DFT results

CaZnSn, (001) thin film, about 8 Å thick (on the ordered crystal's own axes) by r2SCAN meta-GGA => D(E) averaged from about 0.2 eV below to about 0.2 eV above E$_{F}$ 0.231 states/eV per atom
Pt$_{2}$Co$_{2}$SiGe (space group P4mm, no. 99), Ga atom occupying a Si lattice site ($\mathrm{Ga_{Si}}$), 1 in 4 by HSE06 hybrid DFT (remark: doubtful: it includes the strain energy of another functional's geometry) => substitutional energy -0.27 eV
Ca$_{2}$MgPt$_{4}$Ge$_{3}$ (space group C222, no. 21), Au atom occupying a Pt lattice site ($\mathrm{Au_{Pt}}$) (site 2 of 3), 1 in 12 by vdW-DF3-opt1 (remark: doubtful: it includes the strain energy of another functional's geometry) => substitutional energy 0.93 eV
ordered Hf$_{0.5}$Zr$_{0.5}$Ga (space group I4$_{1}$md, no. 109) by GGA-PBEsol => cell volume per atom 18.4 A^3/atom
B1 scandium monoselenide, Co atom occupying a Sc lattice site ($\mathrm{Co_{Sc}}$), 1 in 16 by r2SCAN+rVV10 => D(E) averaged from about 0.4 eV below to about 0.4 eV above E$_{F}$ 0.532 states/eV per atom
Ca$_{3}$La$_{5}$Se$_{8}$ (space group R$\bar{3}$m, no. 166), neutral La vacancy defect ($\mathrm{Vac_{La}}$) (site 3 of 3), 32-atom cell by WC => D(E) averaged from about 0.4 eV below to about 0.4 eV above E$_{F}$ 0.402 states/eV per atom
Zr$_{4}$IrPt$_{3}$Ga$_{2}$Al$_{2}$ (space group Imm2, no. 44) by GGA-PBEsol => D(E) averaged from about 0.4 eV below to about 0.4 eV above E$_{F}$ 0.584 states/eV per atom
Ti$_{6}$Cu$_{5}$Al (space group P4mm, no. 99), neutral Cu vacancy defect ($\mathrm{Vac_{Cu}}$) (site 1 of 5), 48-atom cell, from the pure elements by DFT-LDA (remark: doubtful: it includes the strain energy of another functional's geometry) => formation energy 1.50 eV
YSc$_{2}$In$_{3}$Te$_{6}$ (space group C2/m, no. 12) by optB86b-vdW (remark: doubtful: it includes the strain energy of another functional's geometry) => formation energy -0.91 eV per atom
Sc4RuAg3 (space group P4/mmm) by r2SCAN meta-GGA => lattice parameter along the a axis 3.304 Å, unit-cell parameter c 13.90 Å
Ga$_{4}$Al$_{3}$As$_{7}$ (space group R3, no. 146), neutral Ga antisite on the As site ($\mathrm{Ga_{As}}$) (next to 2 Al and 2 Ga), 56-atom cell, from the pure elements by DFT-LDA (remark: doubtful: it includes the strain energy of another functional's geometry) => formation energy 2.49 eV
Zr$_{3}$Pt$_{2}$AuAl$_{3}$ (space group P$\bar{6}$2m, no. 189), (10$\bar{1}$0) face, 5.9 Å film by HSE12s => vacuum work function 3.56 eV
diaboleite (H$_{4}$Pb$_{2}$CuO$_{4}$Cl$_{2}$), S atom occupying a Cl lattice site ($\mathrm{S_{Cl}}$) (1-fold site), 1 in 4 by MN15 => calculated largest E$_{g}$ near the Fermi energy 2.834 eV, calculated energy gap between occupied and unoccupied states 2.834 eV, net spin magnetization integrated over the cell 3 Bohr magnetons, maximum atom-resolved spin moment 0.752 Bohr magnetons
Sc$_{4}$AgZn$_{2}$Al (space group R$\bar{3}$m, no. 166), (10$\bar{1}$0) face, 6.8 Å film by r2SCAN+SOC => D(E) averaged from about 0.2 eV below to about 0.2 eV above E$_{F}$ 0.937 states/eV per atom
Pt2Al3 (space group P-3m1) by HSE06 hybrid DFT => D(E) averaged from about 0.4 eV below to about 0.4 eV above E$_{F}$ 0.158 states/eV per atom
In$_{6}$AlSb$_{7}$ (space group Imm2, no. 44), neutral In vacancy defect ($\mathrm{Vac_{In}}$) (site 3 of 3), 28-atom cell by r2SCAN meta-GGA => avg. 1NN radial relaxation around the defect (+ outward, − inward) -0.472 Å, max. displacement of host atoms 0.844 Å
Bi$_{3}$SbSe$_{4}$Cl$_{4}$ (space group Cm, no. 8) by HSE06+D3(BJ) => formation energy -0.67 eV per atom
BaH2TeO2F4 (space group Pmn21), (100) surface, 16.4 Å film by GGA-PBEsol => calculated direct band gap 4.680 eV; vs measured: bulk BaH2TeO2F4 (Pmn21): optical gap = 5.9 eV
WMoCuAl$_{9}$ (space group P312, no. 149) by r2SCAN meta-GGA => lattice parameter along the a axis 4.862 Å, unit-cell parameter c 8.711 Å
TaW2Mo4 (space group Cm), (010) surface, 6.3 Å film by HSE12s => D(E) averaged from about 0.2 eV below to about 0.2 eV above E$_{F}$ 0.702 states/eV per atom
HfNbAg, (100) thin film, about 8 Å thick, with Li for the outermost Ag by GGA-PBEsol => vacuum work function 3.34 eV
Mg3YCu8 (space group Cm) by DFT-LDA => D(E) averaged from about 0.4 eV below to about 0.4 eV above E$_{F}$ 0.451 states/eV per atom
BaFe$_{2}$C$_{2}$ (space group I4/mmm, no. 139) by GGA-PBEsol => lattice parameter along the a axis 3.487 Å, unit-cell parameter c 11.07 Å
MnTa$_{2}$F$_{12}$ (space group P$\bar{1}$, no. 2), nanosheet, 2 layers by r2SCAN+rVV10 => cleavage energy 0.28 J m⁻²
LaAu2Ag2 (space group I4/mmm), (100) surface, 6.0 Å film by r2SCAN+SOC (remark: doubtful: it includes the strain energy of another functional's geometry) => surface energy 1.11 J m⁻²
Ti2VGe6 (space group C222) by r2SCAN meta-GGA => D(E) averaged from about 0.2 eV below to about 0.2 eV above E$_{F}$ 0.367 states/eV per atom
EuZnSbF (space group P4/nmm, no. 129), (101) face, 7.7 Å film by HSE06 hybrid DFT => ionization potential 4.21 eV
MgCd$_{2}$SSe$_{2}$ (space group Cmc2$_{1}$, no. 36) by MACE-MPA-0+D3(BJ) (machine-learned potential) => formation energy -0.86 eV per atom
La3RuSn, (010) film, about 7 Å thick (on the ordered crystal's own axes), with Lu for the outermost La by BEEF-vdW => vacuum work function 3.19 eV
monoclinic gallium telluride (space group C2/m, no. 12), nanosheet, 1 layer by rev-vdW-DF2 => calculated E$_{g}$ 1.38 eV; vs measured: GaTe (C2/m): band gap = 1.67 eV (nanostructure, 4 layers, room-temperature photoluminescence peak)
HfCu$_{2}$In (space group Fm$\bar{3}$m, no. 225), (110) face, 4.5 Å film by HSE06 hybrid DFT (remark: doubtful: it includes the strain energy of another functional's geometry) => surface energy 1.41 J m⁻²
MoCr$_{4}$ (space group I4/m, no. 87) by BEEF-vdW (remark: doubtful: the average over energy may be far from the value at the Fermi level itself, and can even change the other way) => D(E) averaged from about 0.4 eV below to about 0.4 eV above E$_{F}$ 0.822 states/eV per atom